DFT results

tetragonal AgCuAl2 [No. 119] by LDA -> density of states within about 0.2 eV of the Fermi level 0.346 states/eV per atom, mean Fermi velocity 9.606 10⁵ m/s
tetragonal Mn2AlGe [No. 107] by LDA (remark: doubtful: the average over energy may be far from the value at the Fermi level itself, and can even change the other way) -> density of states within about 0.2 eV of the Fermi level 0.618 states/eV per atom
orthorhombic HfMo2O [No. 65] by SOGGA -> density of states within about 0.2 eV of the Fermi level 0.680 states/eV per atom, mean Fermi velocity 3.951 10⁵ m/s, Drude plasma energy (mean over directions) 5.057 eV, resistivity times mean free path, ρλ (mean over directions) 9.604 10⁻¹⁶ Ω m²
tetragonal HfPd3Zn2 [No. 123], on the lattice of NbPd3Zn2 by r2SCAN+D3(BJ) -> density of states within about 0.2 eV of the Fermi level 0.361 states/eV per atom
tetragonal MgYLu2O [No. 123], on the lattice of MgYSc2O by PBEsol -> density of states within about 0.2 eV of the Fermi level 0.613 states/eV per atom, Drude plasma energy (mean over directions) 3.699 eV, Drude plasma energy (in the basal plane) 3.653 eV, Drude plasma energy (along c) 3.788 eV, resistivity times mean free path, ρλ (mean over directions) 16.15 10⁻¹⁶ Ω m², resistivity times mean free path, ρλ (in the basal plane) 16.71 10⁻¹⁶ Ω m²
tetragonal YNb2Ru3 [No. 123] by PBEsol -> density of states within about 0.2 eV of the Fermi level 0.924 states/eV per atom, shear modulus (Hill average) 62.07 GPa, Young's modulus (Hill average) 165.8 GPa, elastic constant C11 301.1 GPa, elastic constant C12 111.8 GPa, elastic constant C13 127.0 GPa
tetragonal MgPd5Te [No. 123] by LDA -> density of states within about 0.2 eV of the Fermi level 0.264 states/eV per atom
hexagonal YPtAs [No. 187] by PBEsol -> density of states within about 0.2 eV of the Fermi level 0.399 states/eV per atom, mean Fermi velocity 5.431 10⁵ m/s, shear modulus (Hill average) 47.24 GPa, Young's modulus (Hill average) 125.5 GPa, elastic constant C11 238.9 GPa, elastic constant C12 158.2 GPa
half-Heusler LuPtBi by SCAN -> density of states within about 0.2 eV of the Fermi level 0.043 states/eV per atom
cubic Hf2RuAu [No. 225], on the lattice of Hf2RuCu by r2SCAN -> density of states within about 0.2 eV of the Fermi level 0.689 states/eV per atom, mean Fermi velocity 5.395 10⁵ m/s
MgScAu2Si2 [P-6m2] by PBEsol -> density of states within about 0.2 eV of the Fermi level 0.329 states/eV per atom, shear modulus (Hill average) 59.16 GPa, Young's modulus (Hill average) 151.3 GPa, elastic constant C11 225.8 GPa, elastic constant C12 98.24 GPa, elastic constant C13 66.58 GPa
Zr5Al2 [C2/m], at 6 GPa by r2SCAN -> density of states within about 0.2 eV of the Fermi level 0.833 states/eV per atom
TaIr [P4/mmm] by PBEsol+SOC -> density of states within about 0.2 eV of the Fermi level 0.759 states/eV per atom, mean Fermi velocity 6.092 10⁵ m/s
rhombohedral CaLa2CrO6 [No. 148] by EV93 -> density of states within about 0.2 eV of the Fermi level 0.601 states/eV per atom, spin polarisation near the Fermi level 100 %, largest spin moment on one atom 1.969 μB
cubic Sc2AgSn [No. 225] by TPSS -> density of states within about 0.2 eV of the Fermi level 1.100 states/eV per atom, mean Fermi velocity 1.864 10⁵ m/s
hexagonal TiAgZn [No. 187] by r2SCAN -> density of states within about 0.2 eV of the Fermi level 0.653 states/eV per atom, mean Fermi velocity 3.470 10⁵ m/s
TiW [Cmmm] by r2SCAN -> density of states within about 0.2 eV of the Fermi level 1.318 states/eV per atom, mean Fermi velocity 4.201 10⁵ m/s, shear modulus (Hill average) 59.92 GPa, Young's modulus (Hill average) 163.9 GPa, Poisson's ratio (Hill average) 0.368, longitudinal speed of sound in a polycrystal 4.887 km/s
FeGe2 [I4/mcm], +0.8% biaxial strain in the (110) plane by LAK -> density of states within about 0.2 eV of the Fermi level 0.323 states/eV per atom, spin polarisation near the Fermi level 17.14 %, largest spin moment on one atom 2.326 μB; vs experiment: unstrained FeGe2 (I4/mcm): ordered moment 1.2 μB (for Fe)
rhombohedral SrNiMnZn [No. 160] by r2SCAN -> density of states within about 0.2 eV of the Fermi level 0.641 states/eV per atom, mean Fermi velocity 3.738 10⁵ m/s, spin polarisation near the Fermi level -39.72 %, largest spin moment on one atom 3.958 μB
orthorhombic LaIrPt [No. 74] by PBEsol -> density of states within about 0.2 eV of the Fermi level 0.660 states/eV per atom
tetragonal ZrTiAu [No. 107] by LDA -> density of states within about 0.2 eV of the Fermi level 0.658 states/eV per atom, mean Fermi velocity 3.217 10⁵ m/s, shear modulus (Hill average) 55.15 GPa, Young's modulus (Hill average) 147.8 GPa, elastic constant C11 222.1 GPa, elastic constant C12 101.2 GPa
cubic IrRhAl2 [No. 225] by PBEsol+SOC -> density of states within about 0.2 eV of the Fermi level 0.338 states/eV per atom
trigonal ScTi2N3 [No. 164] by r2SCAN -> density of states within about 0.2 eV of the Fermi level 0.320 states/eV per atom, Drude plasma energy (mean over directions) 5.098 eV, Drude plasma energy (in the basal plane) 5.627 eV, Drude plasma energy (along c) 3.828 eV, resistivity times mean free path, ρλ (mean over directions) 11.51 10⁻¹⁶ Ω m², resistivity times mean free path, ρλ (in the basal plane) 9.509 10⁻¹⁶ Ω m²
orthorhombic Co2MnNiB2 [No. 42] by MN15-L (remark: doubtful) -> density of states within about 0.2 eV of the Fermi level 0.786 states/eV per atom, spin polarisation near the Fermi level 38.58 %, largest spin moment on one atom 3.757 μB